Simulation summary

With DFT (PBEsol), we obtain for W (Pm-3n, No. 223) (remark: doubtful) a N(E) within ~0.2 eV of E<sub>F</sub> of 0.299 states/eV per atom. Experiment gives bulk MgSiN2 (wurtzite-type superstructure, orthorhombic, Pna21) a band gap of 5.6 eV (powder, X-ray absorption and emission spectroscopy). Calculations on the (100) surface of orthorhombic MgSiN2 (Pna21) (10.6 Å film) with PBE0@PBE yield a theoretical E<sub>g</sub> of 4.24 eV. With DFT (PBEsol), we obtain for germanium on the arsenic site (Ge<sub>As</sub>) in Sr<sub>4</sub>As<sub>2</sub>O (I4/mmm, No. 139) (1 in 10) a net spin magnetic moment per cell of 0.999 μB and a largest on-site spin moment of 0.219 μB. With hybrid DFT (HSE06), we obtain for a two-dimensional crystal of VOCl (Pmmn, No. 59) (2 layers) a largest on-site spin moment of 1.876 μB. Experimentally, undoped AlF3 (R-3c) has a band gap of 11.0 eV (approximate value). Calculations on silicon on the aluminum site (Si<sub>Al</sub>) in alpha-AlF<sub>3</sub> (1 in 8) with PBE+D3 yield a theoretical largest E<sub>g</sub> near the Fermi energy of 5.805 eV and a theoretical ε(lowest unoccupied) − ε(highest occupied) of 0.220 eV. Calculations on gallium on the zinc site (Ga<sub>Zn</sub>) (site 1 of 2) in ordered Mg<sub>0.5</sub>Zn<sub>0.5</sub>O (P3m1, No. 156) (1 in 8) with DFT (PBE) yield a ΔE<sub>sub</sub> of 0.08 eV. With SevenNet-l3i5+D3(BJ) (machine-learned potential), we obtain for the (001) face of Ag<sub>2</sub>CO<sub>3</sub> (P2<sub>1</sub>/m, No. 11) (10.0 Å film) an E<sub>surf</sub> of 0.53 J m-2. When bulk LiGaTe2 (chalcopyrite, I-42d) is measured, the band gap is 2.31 eV. With DFT (r2SCAN), we obtain for the (11-20) face of lithium gallium telluride (LiGaTe<sub>2</sub>) (R3m, No. 160) (11.0 Å film) a theoretical E<sub>g</sub> of 0.98 eV. Calculations on a neutral silicon-site vacancy (V<sub>Si</sub>) (next to 3 Co and 6 Ti) in titanium cobalt silicide (TiCoSi) (P31m, No. 157) (27-atom cell, from the pure elements) with SCAN (remark: doubtful: it includes the strain energy of another functional's geometry) yield a formation energy of 3.48 eV. Calculations on aluminum on the zinc site (Al<sub>Zn</sub>) in Zn-La compound Zn<sub>2</sub>La (Fd-3m, No. 227) (6.25% Al) with BLYP yield a N(E) within ~0.4 eV of E<sub>F</sub> of 0.729 states/eV per atom. With DFT (PBEsol), we obtain for a neutral oxygen-site vacancy (V<sub>O</sub>) (next to 3 Ge and 1 Mg) in MgGeO<sub>3</sub> (C2/m, No. 12) (30-atom cell, from the pure elements) a formation energy of 4.29 eV. With DFT (PBEsol), we obtain for the (001) face of B27 TiSi (7.4 Å film) a mean nearest-neighbour (NN) spacing of 2.442 Å, a vertical distance between the film's topmost and bottommost nuclei of 6.568 Å and a closest atom–atom distance of 2.355 Å. Calculations on a two-dimensional crystal of GeS with HSE06@PBE yield a theoretical largest E<sub>g</sub> near the Fermi energy of 2.463 eV and a theoretical ε(lowest unoccupied) − ε(highest occupied) of 2.463 eV. In experiments on bulk Cu2CdGeSe4 (I-42m), the band gap is 1.29 eV (300 K). With hybrid DFT (HSE06), we obtain for the (100) face of stannite Cu<sub>2</sub>CdGeSe<sub>4</sub> (14.3 Å film) a theoretical E<sub>g</sub> of 1.41 eV. With DFT (r2SCAN), we obtain for 1T-PtSe<sub>2</sub> (P-3m1, No. 164) a N(E) within ~0.2 eV of E<sub>F</sub> of 0.194 states/eV per atom. With DFT (PBEsol), we obtain for the (11-20) face of Ge<sub>2</sub>SiC (P3m1, No. 156) (3.5 Å film) an E<sub>surf</sub> of 0.60 J m-2. With LAK, we obtain for the Ti-Cu-Al compound Ti<sub>2</sub>CuAl (P4/mmm, No. 123) a N(E) within ~0.4 eV of E<sub>F</sub> of 0.955 states/eV per atom. Calculations on ordered AgBr<sub>0.5</sub>Cl<sub>0.5</sub> (P4/mmm, No. 123) with B3LYP yield a theoretical E<sub>g</sub> of 2.34 eV. With DFT (PBE), we obtain for germanium on the indium site (Ge<sub>In</sub>) in scandium indium aluminum nitride (ScInAl<sub>2</sub>N<sub>4</sub>) (I-4, No. 82) (1 in 4) a ΔE<sub>sub</sub> of 1.19 eV. With rev-vdW-DF2, we obtain for a 2D sheet of GeBiSbTe4 (R3m, no. 160) (layer count 2) a mean nearest-neighbour (NN) spacing of 3.005 Å, a separation of the outermost nuclei along the surface normal of 25.15 Å and a mean interlayer spacing ⟨d⟩ of 13.98 Å. With DFT (PBE), we obtain for GeSiC (C2/m, No. 12) a cell length a of 11.42 Å, a lattice parameter b of 3.436 Å, a unit-cell parameter c of 4.973 Å, a theoretical density of 4.253 g cm⁻³, a mean nearest-neighbour (NN) spacing of 1.853 Å and a lattice parameter β (conventional cell) of 115.6 degrees. Calculations on the (11-20) face of SnSi<sub>2</sub>CGe<sub>2</sub> (P3m1, No. 156) (7.6 Å film) with DFT (PBEsol) yield an EA of 4.61 eV. Calculations on the (010) face of hafnium tungsten oxide (HfWO<sub>4</sub>) (Pmmm, No. 47) (3.4 Å film) with DFT (PBEsol) yield a work function Φ of 4.64 eV. Experimentally, In2O3 (Ia-3) has an electron affinity of 4.5 eV. Calculations on the (0001) face of rh-In<sub>2</sub>O<sub>3</sub> (9.8 Å film) with DFT (LDA) yield an EA of 5.68 eV.